Calculated properties

Within MACE-MPA-0 (machine-learned potential), monoclinic HfGeSiTe6 (space group No. 3) (remark: without LO-TO splitting) is found to have a highest phonon wavenumber at q = 0 (without LO–TO splitting) of 376 cm^-1. Within r2SCAN, monoclinic In2Cd3SnO8 (space group No. 8) is found to have a reciprocal of the direction-averaged inverse hole effective mass of 4.671 m_0. Within HSE06@PBE, NaInTe2 (space group I4/mcm) (at 2 GPa) is found to have a calculated band gap Eg of 1.23 eV. Within LDA, hexagonal Li8SnO6 (space group No. 185) is found to have an atomic volume of 9.3 Å^3/atom. As measured, Li8SnO6 (R-3) has a volume of 8.77 Å³/atom (diffraction). rhombohedral PbCdSe2 (space group No. 166) was studied in LDA, where its bulk modulus B equals 67 GPa. Within PBEsol, tetragonal NbNi (space group No. 129) (at 7.5 GPa) is found to have an atomic volume of 13.6 Å^3/atom. Within rev-vdW-DF2, hexagonal InScSbI (space group No. 187) is found to have a N(E) within ~0.2 eV of EF of 0.886 states/eV per atom. trigonal GaYSb2 (space group No. 156) was studied in PBE, where its formation energy equals -0.28 eV per atom. Within PBEsol, zincblende GaN (space group No. 216) is found to have a density ρ of 6.118 g/cm^3, an average nearest-neighbour interatomic distance of 1.947 Å, a unit-cell edge length a of 4.496 Å and a ⟨d⟩ from the Ga site to its 4 NNs of 1.947 Å. Measurements on it find a density of 6.095 g/cm³ (zincblende) and a = 4.52 Å (cubic, 300 K). Within LDA, NiAs-type CrSb (at 7.5 GPa) is found to have a unit-cell edge length a of 3.814 Å, a unit-cell edge length c of 5.519 Å, a density ρ of 8.301 g/cm^3, an average nearest-neighbour interatomic distance of 2.598 Å, a distance from antimony to the closest atom in its first coordination shell of 2.598 Å and a d_max from Sb to its first coordination shell of 2.598 Å. Measurements on CrSb (NiAs type, P63/mmc) at ambient pressure find a = 4.108, c = 5.44 Å (Cr-rich, alloy with 45.7 at.% Sb). Measurements on CrSb (hexagonal, P63/mmc) at ambient pressure find a density of 7.11 g/cm³ (298 K). Nb (+1% biaxial strain in the (001) plane) was studied in PBEsol, where its atomic volume equals 17.6 Å^3/atom. In the lab, unstrained Nb (Im-3m) shows a volume of 18.07 Å³/atom (diffraction). trigonal ZnSiN2 (space group No. 156) (+1% uniaxial strain along [0001], other dimensions held) was studied in PET-OMAD-S (machine-learned potential), where its lowest optical-branch frequency at the BZ center (negative for an imaginary mode) equals 164.4 cm^-1. Ca3SiGe5 (space group R3) (-2.4% biaxial strain in the (0001) plane) was studied in PBE, where its unit-cell edge length a equals 6.816 Å, its unit-cell edge length c equals 15.27 Å, its density ρ equals 4.146 g/cm^3, its average nearest-neighbour interatomic distance equals 2.662 Å, its distance from germanium to the closest atom in its first coordination shell equals 2.451 Å and its d_max from Ge to its first coordination shell equals 2.527 Å. Within PBE, rocksalt CaSe is found to have an atomic volume of 26.4 Å^3/atom. cubic ZnCo (space group No. 221) was studied in PET-OMat-S (machine-learned potential), where its formation energy equals 0.04 eV per atom. Within PBE, an ultrathin sheet of ordered In0.75Ga0.25Se is found to have a calculated band gap Eg of 1.43 eV. Within r2SCAN, rhombohedral Li3BiS3 (space group No. 161) is found to have an atomic volume of 20.0 Å^3/atom. Within r2SCAN, cubic ordered Al0.25Ga0.75P (space group No. 215) (on the lattice of AlIn3P4) is found to have a calculated minimum direct band gap of 1.165 eV. cubic NbRu2Ti (space group No. 225) was studied in PBEsol, where its density ρ equals 9.619 g/cm^3, its average nearest-neighbour interatomic distance equals 2.679 Å, its unit-cell edge length a equals 6.187 Å and its ⟨d⟩ from the Ti site to its 8 NNs equals 2.679 Å. Within SevenNet-0 (machine-learned potential), hexagonal Na3Cl2Br (space group No. 187) is found to have a bulk modulus B of 21 GPa. Within GW (G0W0@PBE), tetragonal CaTiO3 (space group No. 99) is found to have a calculated band gap Eg of 4.01 eV. Experiment gives CaTiO3 (perovskite) a band gap of 3.5 eV (approximate value). Within r2SCAN, InGaAl4As6 (space group C222) is found to have an effective mass of electrons of 0.12 m_0. rhombohedral NaAsNBr (space group No. 160) was studied in r2SCAN (remark: doubtful), where its reciprocal of the direction-averaged inverse hole effective mass equals 0.632 m_0. Within LDA, tetragonal TlGaSeTe (space group No. 99) is found to have a N(E) within ~0.2 eV of EF of 0.428 states/eV per atom and a mean Fermi velocity ⟨vF⟩ of 6.270 10⁵ m/s.